First-principles data

With optB86b-vdW, we obtain for PtCu4 [I4/m] a theoretical E_gap of 0.00 eV.
With DFT (LDA), we obtain for ScHfTi2N4 [P2/m] a theoretical E_gap of 0.00 eV.
With DFT (r2SCAN), we obtain for YFe2Si2 [I4/mmm] a theoretical E_gap of 0.00 eV.
With hybrid DFT (HSE06), we obtain for ordered CuIn0.5Ga0.5SeS [Fmm2] a theoretical E_gap of 1.09 eV. In experiments on CuIn0.5Ga0.5SeS (alloy, I-42d), the band gap is 1.56 eV (nanostructure, 295 K, optical absorption).
With hybrid DFT (HSE06), we obtain for HgGa4Sb4Te [R3m] a theoretical E_gap of 0.45 eV.
With r2SCAN+D3(BJ), we obtain for GePTe3 [R-3] (+3% (0001) biaxial strain) (remark: doubtful: it relaxed to a cell whose proportions differ from the given one's by over 8%) a theoretical E_gap of 0.55 eV.
With GW (G₀W₀@PBEsol), we obtain for K2GeCl6 [I4/m] a theoretical E_gap of 4.59 eV.
With MS-B86bl, we obtain for HfB [Cmcm] a theoretical E_gap of 0.00 eV. Experimentally, HfB (phase not stated) has a band gap of 0 eV (a metal, no gap).
With hybrid DFT (HSE06), we obtain for BaCd2Sb [P4mm] a theoretical E_gap of 0.00 eV.
With hybrid DFT (HSE06), we obtain for TiTaV2Ge2 [P4mm] a theoretical E_gap of 0.00 eV.
With GW (G₀W₀@HSE06), we obtain for Ga7P2As2Sb3 [I-4m2] a theoretical E_gap of 1.18 eV.
With hybrid DFT (HSE06), we obtain for Fr3CsBr4Cl4 [Amm2] a theoretical E_gap of 3.75 eV.
Calculations on K2PoI6 [I4/m] with hybrid DFT (HSE06) yield a theoretical E_gap of 2.45 eV.
With DD-RSH-CAM, we obtain for SO3 [P2_1/c] a theoretical E_gap of 10.92 eV.
With DFT (r2SCAN), we obtain for ordered In0.25Ga0.75P0.75As0.25 [Cm] a theoretical E_gap of 1.39 eV.
Calculations on InGa4Al2As7 [R3m] (on the lattice of InGa4Al2P7) with hybrid DFT (HSE06) yield a theoretical E_gap of 1.45 eV.
Calculations on Ta4VC2N3 [P3m1] with hybrid DFT (HSE06) yield a theoretical E_gap of 0.00 eV.
With PBEsol+SOC, we obtain for Mn2Ni3Cu [P4/mmm] a theoretical E_gap of 0.00 eV.
Calculations on ordered Mg0.5Cd0.25Zn0.25Te [P-4m2] (+2% (110) biaxial strain) with DFT-PBEsol yield a theoretical E_gap of 1.32 eV.
Calculations on ottemannite (Sn2S3) [Pnma] (uniaxially strained by +1.5% along [010]) with PBEsol0 yield a theoretical E_gap of 1.89 eV. When unstrained Sn2S3 (Pnma) is measured, the band gap is 1.1 eV (single crystal, XPS and inverse photoemission).
With B1WC, we obtain for RbYTe2 [R3m] a theoretical E_gap of 2.25 eV.
With HSE12s, we obtain for Cu2TiAs2 [P-3m1] (in the Cu2HfAs2 lattice) a theoretical E_gap of 0.00 eV.
Calculations on HfZrRuN3 [P3m1] with hybrid DFT (HSE06) yield a theoretical E_gap of 0.00 eV.
Calculations on anti-NiAs-type NbN (uniaxially strained by -1.6% along [0001]) with hybrid DFT (HSE06) yield a theoretical E_gap of 0.00 eV. When unstrained NbN (Fm-3m) is measured, the band gap is 0 eV (a metal, no gap).
Calculations on ZrAgIn [F-43m] with GW (G₀W₀@r2SCAN) (remark: doubtful: the gap is so narrow that the bands may be crossed or inverted) yield a theoretical E_gap of 0.12 eV.
Calculations on LiPdGa2 [Fm-3m] with SG4 yield a theoretical E_gap of 0.00 eV.
Calculations on fergusonite LuNbO4 [C2/c] (-1% (001) biaxial strain) with hybrid DFT (HSE06) yield a theoretical E_gap of 5.22 eV.
Calculations on AlCd [P-6m2] (superlattice period 3 + 3) with hybrid DFT (HSE06) yield a theoretical E_gap of 0.00 eV.
With r2SCAN+SOC, we obtain for VTaC2 [R-3m] (in the HfTaC2 lattice) a theoretical E_gap of 0.00 eV.
With RS-DDH+SOC, we obtain for InB4PSb4 [I-4] a theoretical E_gap of 0.95 eV.
Calculations on Ta3TiW4 [P4/mmm] with DFT (r2SCAN) yield a theoretical E_gap of 0.00 eV.
Calculations on GeSiC2 [P-4m2] (+3% biaxial strain in the (001) plane) with mBEEF yield a theoretical E_gap of 2.16 eV.